Calculated properties

TiCuAl (space group I4mm); r²SCAN; ΔEf -0.32 eV atom⁻¹
Ca3AsCl3 (space group #221); DFT-LDA; ΔEf -2.21 eV atom⁻¹
chalcopyrite ZnGeP2; DFT-LDA; ΔEf -0.21 eV atom⁻¹; vs observed: formation enthalpy = -96.7 kJ/mol
Ti2Ag (space group I4/mmm); PET-OMAD-S (machine-learned potential); ΔEf -0.08 eV atom⁻¹; vs observed: formation enthalpy = -6.901 kJ/mol (powder, direct synthesis calorimetry)
SnHfO4 (space group #65); GGA-PBE; ΔEf -2.51 eV atom⁻¹
Hf3TaC4 (space group #221); PET-OMAD-S (machine-learned potential); ΔEf -0.97 eV atom⁻¹
CuIr (space group #164); GGA-PBE; ΔEf 0.10 eV atom⁻¹
CoRuAl2 (space group P4/mmm), 2 + 2 superlattice; GGA-PBEsol; ΔEf -0.61 eV atom⁻¹
A15 Ta3Si; PET-OMAD-S (machine-learned potential); ΔEf -0.32 eV atom⁻¹; vs observed: Ta3Si (P42/n): formation enthalpy = -37 kcal/mol (298 K)
rock-salt TaC; r²SCAN; ΔEf -0.74 eV atom⁻¹; vs observed: formation enthalpy = -0.7467 eV/atom (compiled thermochemical value)
Al4SbAs3 (space group I-42m); GGA-PBEsol; ΔEf -0.34 eV atom⁻¹
zinc-blende BP (space group #216); PBE+D3; ΔEf -0.51 eV atom⁻¹; vs observed: formation enthalpy = -29 kcal/mol (cubic, 295 K, from violet phosphorus)
Ti2NbRu3 (space group #123); GGA-PBE; ΔEf -0.55 eV atom⁻¹
Hf3SiN4 (space group Pm-3m); GGA-PBE (remark: doubtful: it includes the strain energy of another functional's geometry); ΔEf -1.34 eV atom⁻¹
Ti2RuAl (space group Fm-3m); GGA-PBE (remark: doubtful: it includes the strain energy of another functional's geometry); ΔEf -0.42 eV atom⁻¹
In3P2As (space group #119); GGA-PBEsol; ΔEf -0.20 eV atom⁻¹
ordered Sn0.875Ge0.125 (space group #215); GGA-PBEsol; ΔEf 0.02 eV atom⁻¹
Mg3BPb (space group #221); GGA-PBEsol; ΔEf 0.17 eV atom⁻¹
L10 TiGa; PET-OMAD-S (machine-learned potential); ΔEf -0.53 eV atom⁻¹
SrCd2Ga2 (space group #139); PET-OMAD-S (machine-learned potential); ΔEf -0.38 eV atom⁻¹
γ-TiAl (space group P4/mmm); r²SCAN; ΔEf -0.45 eV atom⁻¹; vs observed: formation enthalpy = -72.7 kJ/mol, or -0.377 eV per atom
CaC2-I (space group #139); DFT-LDA; ΔEf 0.17 eV atom⁻¹; vs observed: formation enthalpy = -59.8 kJ/mol (C11, 298 K)
Heusler LiPd2Ge (space group Fm-3m); GGA-PBE; ΔEf -0.57 eV atom⁻¹
ordered Na0.25Li0.75Br (space group #221); GGA-PBE; ΔEf -1.60 eV atom⁻¹